DFT results

Q: What does PBEsol give for Nb10Ge7 (P-31m)?
A: The density of states N(E) averaged over approximately E$_{F}$ ± 0.4 eV is 0.528 states/eV per atom.

Q: What does PBEsol give for Ti$_{\mathrm{Nb}}$ in LaNb$_{2}$Fe$_{9}$ (C2/m) (on 1 of 6 sublattice sites) (remark: doubtful)?
A: The density of states N(E) averaged over approximately E$_{F}$ ± 0.4 eV is 1.151 states/eV per atom, the spin polarization near E$_{F}$ is -16.92 %, the total magnetic moment per cell is 40.06 μ_B and the maximum local spin moment is 2.150 μ_B.

Task: estimate the SCAN result for BaIr2B2 (I4/mmm).
Answer: density of states N(E) averaged over approximately E$_{F}$ ± 0.4 eV 0.250 states/eV per atom

Q: What does r2SCAN+D3(BJ) give for a two-dimensional crystal of Hf$_{2}$TaS$_{3}$Te$_{3}$?
A: The density of states N(E) averaged over approximately E$_{F}$ ± 0.4 eV is 0.397 states/eV per atom.

Q: What does r²SCAN give for Al$_{\mathrm{Ni}}$ (13-fold site) in Fe$_{3}$Co$_{4}$Pt$_{3}$Ni$_{2}$ (Pm) (on 1 of 6 sublattice sites)?
A: The density of states N(E) averaged over approximately E$_{F}$ ± 0.4 eV is 0.642 states/eV per atom, the spin polarization near E$_{F}$ is -59.68 %, the total magnetic moment per cell is 56 μ_B and the maximum local spin moment is 3.110 μ_B.

Task: estimate the LDA result for tetrataenite (NiFe).
Answer: density of states N(E) averaged over approximately E$_{F}$ ± 0.4 eV 0.929 states/eV per atom, spin polarization near E$_{F}$ -5.97 % and maximum local spin moment 2.401 μ_B
In experiments on NiFe (alloy, Fm-3m), the ordered moment is 2.6 μB (for Fe, neutron diffuse scattering).

Task: estimate the r2SCAN+SOC result for AgAl$_{7}$ (P4/mmm) (remark: doubtful).
Answer: density of states N(E) averaged over approximately E$_{F}$ ± 0.4 eV 0.341 states/eV per atom

Task: estimate the PBEsol result for Cd$_{\mathrm{Al}}$ in Ti$_{6}$AlAs$_{2}$ (P$\bar{6}$2m) (Cd doping level: 25%).
Answer: density of states N(E) averaged over approximately E$_{F}$ ± 0.4 eV 0.719 states/eV per atom

Task: estimate the M06-SX result for Zr2ZnGa3 (R-3m).
Answer: density of states N(E) averaged over approximately E$_{F}$ ± 0.4 eV 0.307 states/eV per atom

Q: What does HSE06 give for Nb_i⁰ in Nb4InSiC2 (P-6m2, no. 187) (32-atom supercell)?
A: The density of states N(E) averaged over approximately E$_{F}$ ± 0.4 eV is 0.329 states/eV per atom.

Q: What does PBEsol give for MnPt$_{3}$O$_{6}$ (Cmmm) (remark: not the ground state; doubtful: the moment doesn't fit the electron count, so bands are partly filled on this k-mesh)?
A: The density of states N(E) averaged over approximately E$_{F}$ ± 0.4 eV is 0.250 states/eV per atom, the spin polarization near E$_{F}$ is 2.22 % and the maximum local spin moment is 4.192 μ_B.

Task: estimate the HISS result for Rh$_{\mathrm{Ir}}$ in MgIrZn$_{2}$ (I4/mmm) (on 1 of 9 sublattice sites).
Answer: density of states N(E) averaged over approximately E$_{F}$ ± 0.4 eV 0.271 states/eV per atom

Task: estimate the HSE06 result for BaPt$_{3}$As (C2/c).
Answer: density of states N(E) averaged over approximately E$_{F}$ ± 0.4 eV 0.320 states/eV per atom

Q: What does HSE06+D3(BJ) give for neutral Se$_{\mathrm{W}}$ (site 2 of 2) in TaW$_{2}$MoSe$_{8}$ (Cm) (24 atoms per supercell)?
A: The density of states N(E) averaged over approximately E$_{F}$ ± 0.4 eV is 0.140 states/eV per atom.

Task: estimate the HSE06 result for Pd$_{8}$Au (I4/mmm).
Answer: density of states N(E) averaged over approximately E$_{F}$ ± 0.4 eV 1.225 states/eV per atom

Task: estimate the r2SCAN+rVV10 result for RuIr$_{3}$ (P4/mmm).
Answer: density of states N(E) averaged over approximately E$_{F}$ ± 0.4 eV 0.865 states/eV per atom

Task: estimate the vdW-DF2 result for Ir substituting for Co in MgLa4Co (F-43m) (1 in 4).
Answer: density of states N(E) averaged over approximately E$_{F}$ ± 0.4 eV 1.171 states/eV per atom

Task: estimate the SOGGA result for Al$_{\mathrm{Ge}}$ in Ni$_{5}$Ge$_{3}$ (P6$_{3}$/mcm) (on 1 of 12 sublattice sites).
Answer: density of states N(E) averaged over approximately E$_{F}$ ± 0.4 eV 0.421 states/eV per atom

Q: What does LDA give for MgAu2Sn (P4/mmm)?
A: The density of states N(E) averaged over approximately E$_{F}$ ± 0.4 eV is 0.319 states/eV per atom.

Q: What does r²SCAN give for FeNi$_{6}$Ag (P4/mmm)?
A: The density of states N(E) averaged over approximately E$_{F}$ ± 0.4 eV is 0.784 states/eV per atom, the spin polarization near E$_{F}$ is -63.81 % and the maximum local spin moment is 3.075 μ_B.

Q: What does LAK give for Y3RhPd2Ga3 (P-62m)?
A: The density of states N(E) averaged over approximately E$_{F}$ ± 0.4 eV is 0.636 states/eV per atom.

Task: estimate the PBEsol result for La$_{3}$LuNi$_{4}$Sn$_{2}$ (Amm2).
Answer: density of states N(E) averaged over approximately E$_{F}$ ± 0.4 eV 0.692 states/eV per atom and mixing energy relative to La$_{2}$Ni$_{2}$Sn and Lu$_{2}$Ni$_{2}$Sn in the P4/mbm structure 12.65 meV per atom

Q: What does r²SCAN give for neutral Vac$_{\mathrm{Pt}}$ (site 2 of 2) in MgScPt$_{4}$Si$_{2}$ (Amm2) (24 atoms per supercell)?
A: The density of states N(E) averaged over approximately E$_{F}$ ± 0.4 eV is 0.335 states/eV per atom.

Q: What does BEEF-vdW give for L12 Ni3Fe (Pm-3m)?
A: The density of states N(E) averaged over approximately E$_{F}$ ± 0.4 eV is 0.865 states/eV per atom, the spin polarization near E$_{F}$ is -63.48 % and the maximum local spin moment is 2.855 μ_B.
In the lab, it shows an ordered moment of 2.97 μB (for Fe, neutron diffraction).